Calculated properties

Q: What does PBEsol give for the Al<sub>Zn</sub> defect in Zn<sub>2</sub>SrP<sub>2</sub> (space group P-3m1) (1/12 substitution)?
A: The ΔE<sub>sub</sub> is 0.17 eV.

Q: What does r2SCAN+rVV10 give for Ni substituting for Al (4-fold site) in La2PdAl2 (space group C2/m) (1 in 12)?
A: The ΔE<sub>sub</sub> is 0.81 eV.

Q: What does PBEsol give for WNbHfC<sub>3</sub> (space group P3m1)?
A: The bulk modulus is 318 GPa.

Q: What does r2SCAN-L give for a neutral Zn antisite on the B site in Zn2Ir2LaB (space group P4/mmm, No. 123) (24-atom cell)?
A: The N(E) within ~0.4 eV of E<sub>F</sub> is 0.334 states/eV per atom.

Task: estimate the HSEsol result for the (010) surface of GeO<sub>2</sub> (space group Pna2<sub>1</sub>) (14.3 Å thin film) (remark: doubtful: it includes the strain energy of another functional's geometry).
Answer: surface energy γ 1.64 J m⁻²

Q: What does HSE06 give for HfTi3Mo2C4N2 (space group C2)?
A: The N(E) within ~0.4 eV of E<sub>F</sub> is 0.258 states/eV per atom.

Q: What does HSE06 give for ordered Sc<sub>0.2</sub>In<sub>0.4</sub>Ga<sub>0.4</sub>N (space group Cm)?
A: The effective mass of electrons is 0.22 mₑ.

Q: What does r2SCAN+D3(BJ) give for the N<sub>O</sub> defect in W<sub>4</sub>BaO<sub>12</sub> (space group Im-3m) (1/24 substitution) (remark: doubtful)?
A: The ΔE<sub>sub</sub> is 3.57 eV.

Q: What does vdW-DF2 give for the (110) surface of ZrMnSrN<sub>3</sub> (space group P2<sub>1</sub>/m) (9.0 Å thin film)?
A: The maximum spin magnetic moment on a single atom is 1.731 Bohr magnetons.

Q: What does TM give for the (10-10) surface of AlHf<sub>6</sub>As<sub>2</sub> (space group P-62m) (18.8 Å thin film) (remark: doubtful: it includes the strain energy of another functional's geometry)?
A: The surface energy γ is 2.08 J m⁻².

Task: estimate the PBEsol result for the v<sub>Pd</sub><sup>0</sup> defect (4-fold site) in Ga<sub>4</sub>Pd<sub>3</sub>PtSr<sub>2</sub> (space group P-4m2) (30-atom supercell, elemental reference states).
Answer: defect formation energy 1.14 eV

Task: estimate the PBEsol result for the v<sub>Co</sub><sup>0</sup> defect (site 3 of 3) in Co<sub>2</sub>FeHf<sub>3</sub> (space group P-3m1) (periodic cell with 36 atoms).
Answer: N(E) within ~0.4 eV of E<sub>F</sub> 0.740 states/eV per atom, DOS spin polarization near E<sub>F</sub> 16.92 %, total spin magnetic moment of the cell 8.792 Bohr magnetons and maximum spin magnetic moment on a single atom 0.775 Bohr magnetons

Task: estimate the HSE12 result for the (110) surface of CuAgScY (space group F-43m) (9.7 Å thin film).
Answer: electron work function 3.47 eV

Task: estimate the rev-vdW-DF2 result for Ti<sub>2</sub>NbTe<sub>6</sub> (space group C2/m).
Answer: N(E) within ~0.2 eV of E<sub>F</sub> 0.628 states/eV per atom

Task: estimate the HSE12s result for YRuCo2Ga4 (space group R-3m).
Answer: N(E) within ~0.2 eV of E<sub>F</sub> 0.339 states/eV per atom

Task: estimate the r2SCAN result for SiGeO4 (space group C2).
Answer: effective mass of electrons 0.51 mₑ

As measured, Ba5Ta4O15 (P-3m1) has a band gap of 4.5 eV (powder, diffuse reflectance).
Q: What does HSE06 give for Ba5Ta4O15 (space group P-3m1)?
A: The computed E<sub>g</sub> is 4.47 eV.

Q: What does PBEsol give for the (110) surface of WAu (space group Pm-3m) (4.5 Å film)?
A: The N(E) within ~0.2 eV of E<sub>F</sub> is 1.557 states/eV per atom.

Q: What does r2SCAN give for AlZnCa<sub>4</sub> (space group P4/mmm)?
A: The N(E) within ~0.2 eV of E<sub>F</sub> is 0.696 states/eV per atom.

Q: What does HSE06 give for a (11-20) film of HgBiAs (about 8 Å thick) (remark: doubtful: this k-mesh is coarse for a metal)?
A: The conduction band minimum below the vacuum level is 3.66 eV.

Task: estimate the PBEsol result for the Zn<sub>Cu</sub><sup>0</sup> defect (site 2 of 6) in ordered Mg<sub>0.75</sub>Zn<sub>0.25</sub>Cu<sub>2</sub> (space group Cm) (periodic cell with 36 atoms).
Answer: N(E) within ~0.4 eV of E<sub>F</sub> 0.372 states/eV per atom

Task: estimate the PBEsol result for RuCo<sub>3</sub>Eu<sub>2</sub>Si<sub>4</sub> (space group C222).
Answer: formation energy -0.77 eV per atom

Q: What does LDA give for ordered Mg<sub>0.5</sub>Zn<sub>0.5</sub>SiN<sub>2</sub> (space group I-4)?
A: The computed E<sub>g</sub> is 3.21 eV.

Task: estimate the PBEsol result for ordered InP<sub>0.4</sub>Sb<sub>0.6</sub> (space group Cm).
Answer: computed HOMO-LUMO gap 0.000 eV

Q: What does OFR2 give for ordered Sc<sub>2</sub>Si<sub>1.5</sub>Ge<sub>0.5</sub>O<sub>7</sub> (space group R-3m)?
A: The onset energy of strong light absorption (abs. coeff. 10/μm) is 4.775 eV, the reflectivity at 589 nm is 13.70 %, the RI at 589 nm is 2.175, the extinction coefficient k at 589 nm is 0.000, the RI at 193 nm is 2.459 and the extinction coefficient k at 193 nm is 1.023.

Task: estimate the r2SCAN result for the Cl<sub>Se</sub> defect in PtLa<sub>2</sub>Se (space group R-3m) (1/7 substitution).
Answer: ΔE<sub>sub</sub> 0.19 eV

Task: estimate the PET-MAD-S 1.6 (machine-learned potential) result for ZnPt<sub>2</sub>ScSr (space group I-4m2).
Answer: formation energy -0.98 eV per atom

Task: estimate the HSE06 result for the (11-20) surface of CoSrO<sub>6</sub>At (space group P312) (5.2 Å thin film).
Answer: computed E<sub>g</sub> 2.40 eV

Q: What does HSE06 give for the Cd<sub>Sn</sub> defect in SnPd<sub>5</sub>Ge (space group P4/mmm) (1/4 substitution)?
A: The ΔE<sub>sub</sub> is 0.81 eV.

Q: What does HSE12+SOC give for the (010) surface of CsPdBr3 (space group C2/m) (16.1 Å film) (remark: doubtful: it includes the strain energy of another functional's geometry)?
A: The surface energy γ is 0.04 J m⁻².

Task: estimate the SG4 result for the (11-20) surface of SrLi<sub>2</sub>Se<sub>2</sub> (space group P-3m1) (8.6 Å thin film).
Answer: conduction band minimum below the vacuum level 1.91 eV

Task: estimate the HSE06 result for the (010) surface of ZrLa<sub>2</sub>MgO<sub>6</sub> (space group P2<sub>1</sub>/c) (11.5 Å thin film).
Answer: ionisation energy 6.43 eV